Calculated properties

HSEsol predicts that WMoS2Se2 [P3m1] has a calculated smallest direct gap of 1.957 eV. Measurements on WMoS2Se2 (alloy, P63/mmc) find an optical gap of 1.74 eV (nanostructure, UV-Vis absorbance).
rev-vdW-DF2 gives AlBN2 [Amm2] a calculated smallest direct gap of 3.276 eV.
DFT (LDA) gives rutile MgF2 [P42/mnm] (+1.5% biaxial strain in the (001) plane) a calculated smallest direct gap of 6.951 eV. Experimentally, unstrained MgF2 (P42/mnm) has a band gap of 12.0 eV.
DFT (LDA) gives rock-salt NaF (at 4 GPa) a calculated smallest direct gap of 6.522 eV. In experiments on NaF (Fm-3m) at ambient pressure, the band gap is 11.5 eV.